At the HSE level, CuRhYSi2 (space group I-4m2) (lattice fixed to that of YAuCuSi2) shows a N(E) within ~0.2 eV of E_F of 0.519 states/eV per atom.
At the r2SCAN+D3(BJ) level, WSeTe (space group C2/m) (under biaxial strain of -3% in the (100) plane) shows a N(E) within ~0.2 eV of E_F of 0.261 states/eV per atom, a total energy per atom referenced to zero strain of 29.10 meV per atom and a mean in-plane stress (negative in compression) of -6.535 GPa.
At the LDA level, ReNbS3Se (space group P3m1) (remark: doubtful: it includes the strain energy of another functional's geometry) shows a heat of formation of -0.80 eV atom⁻¹.
At the GGA-PBEsol level, TaAlPb2O6 (space group R-3) shows a conduction-band effective mass of 0.26 m_e.
According to PET-OMAD-S (machine-learned potential), TaGaO4 (space group I41md) has a Hill shear modulus of 88.34 GPa, a VRH Young's modulus of 232.8 GPa, an elastic constant C11 of 411.5 GPa, an elastic constant C12 of 41.91 GPa, an elastic constant C13 of 156.1 GPa and an elastic constant C33 of 398.3 GPa.
According to r²SCAN, AlGa2InAs4 (space group I-4) (remark: without LO-TO splitting) has a highest-frequency Γ mode without LO–TO splitting of 344 cm-1.
At the r²SCAN level, CaSeO4 (space group I41/a) shows an elastic constant C44 of 43.22 GPa, a highest zone-center phonon frequency of the computed cell of 862.0 cm-1, a Poisson's ratio (Hill) of 0.285, a v_L (polycrystal) of 6.043 km/s, a polycrystalline transverse sound velocity of 3.312 km/s and an elastic Debye temperature θ_D of 474.3 K.
At the MACE-MPA-0 (machine-learned potential) level, Be2Cd3S4Se (space group R3m) shows an incompressibility of 59 GPa.
At the GGA-PBEsol level, ZrLaC (space group Pmmn) shows a mean atomic volume of 21.4 Å3/atom.
At the SevenNet-0 (machine-learned potential) level, Bi3Ga3Cd3SeS2 (space group Cm) shows a heat of formation of -0.29 eV atom⁻¹.
At the WC level, ZnIr2Zr (space group P4/mmm) (under biaxial strain of -1.5% in the (110) plane) shows a N(E) within ~0.2 eV of E_F of 0.218 states/eV per atom and a Fermi velocity averaged over the Fermi surface of 5.555 10⁵ m/s.
At the GGA-PBEsol level, SrCdICl3 (space group R3m) shows an elastic constant C13 of 4.66 GPa, an elastic constant C33 of 6.00 GPa, an elastic constant C44 of 2.40 GPa, a Poisson's ratio (Hill) of 0.310, a v_L (polycrystal) of 2.043 km/s and a polycrystalline transverse sound velocity of 1.072 km/s.
At the r2SCAN+rVV10 level, ScY3As3S (space group Amm2) (remark: doubtful: it includes the strain energy of another functional's geometry) shows a formation energy referenced to the Cmmm phases of Sc4As3S and Y4As3S of 23.15 meV per atom.
According to LDA, PtMo3S7Te (space group P3m1) has a mean atomic volume of 18.1 Å3/atom.
According to EAM (force field), Au2PdTi (space group Pmmn) (remark: without LO-TO splitting) has a highest-frequency Γ mode without LO–TO splitting of 209 cm-1.
At the RPA@r2SCAN level, SnTiHfO6 (space group P312) shows a formation energy referenced to the P-31m phases of Ti2SnO6 and Hf2SnO6 of 12.47 meV per atom.
Experiment gives RhHf (Pm-3m) a volume of 16.80 Å³/atom (diffraction). At the GGA-PBEsol level, RhHf (space group Cmcm) shows a mean atomic volume of 17.2 Å3/atom.
According to GGA-PBEsol, InCrO2 (space group R-3m) (+1.5% biaxial strain in the (11-20) plane) has a N(E) within ~0.2 eV of E_F of 0.387 states/eV per atom, a Fermi velocity averaged over the Fermi surface of 2.560 10⁵ m/s, a highest spin magnetic moment among all atomic sites of 2.452 Bohr magnetons, a total energy per atom referenced to zero strain of 4.704 meV per atom and a mean in-plane stress (negative in compression) of 3.693 GPa.
At the optB88-vdW level, WMo3V6 (space group Amm2) (remark: doubtful: it includes the strain energy of another functional's geometry) shows a heat of formation of -0.10 eV atom⁻¹.
According to WC, K3Rb3OTe2 (space group Fmm2) has a conduction-band effective mass of 0.26 m_e.
According to MACE-MPA-0+D3(BJ) (machine-learned potential), N2S3O (space group Cc) (at p = 2 GPa) (remark: doubtful: it relaxed to a cell whose proportions differ from the given one's by over 8%) has a lowest zone-center optical phonon frequency (negative if imaginary) of 23.23 cm-1.
At the r²SCAN level, CuAgCa2S4 (space group C2/m) shows a mean atomic volume of 21.0 Å3/atom.
At the GGA-PBEsol level, Zn2LiNaK2O4 (space group Cm) shows a heat of formation of -1.43 eV atom⁻¹.
According to SevenNet-l3i5 (machine-learned potential), ZrLa2CaO6 (space group R3) has an elastic constant C44 of 48.26 GPa, a Poisson's ratio (Hill) of 0.289, a v_L (polycrystal) of 5.569 km/s, a polycrystalline transverse sound velocity of 3.033 km/s and an elastic Debye temperature θ_D of 404.4 K.
At the rVV10 level, Ga3AlSe8 (space group P1) shows a mean atomic volume of 26.4 Å3/atom.
According to rev-vdW-DF2, HfSeH2 (space group R3m) (remark: without LO-TO splitting) has a highest-frequency Γ mode without LO–TO splitting of 1413 cm-1.
According to SevenNet-l3i5 (machine-learned potential), MgAgS2O6 (space group C2/m) has a heat of formation of -1.38 eV atom⁻¹.
At the r2SCAN+D3(BJ)-ATM level, InCu2LaO4 (space group P-3m1) shows a mean atomic volume of 15.9 Å3/atom.
According to PBE0, Zr3Cd2O8 (space group C2/m) has an elastic Debye temperature θ_D of 352.6 K.
At the HSE level, CuPN2 (space group I-42d) shows a calculated direct band gap of 3.686 eV.
At the r²SCAN level, CsFr3Br4Cl4 (space group Amm2) shows a mean atomic volume of 43.4 Å3/atom.
According to HSE06+BSE, LaBaNaCl6 (space group P3) (lattice fixed to that of NaBaLaBr6) (remark: doubtful) has a binding energy E_b of the lowest-energy direct exciton of 1.639 eV, an optical gap (lowest bright exciton) of 4.627 eV and a refractive index at λ = 589 nm from the Bethe–Salpeter equation of 1.769.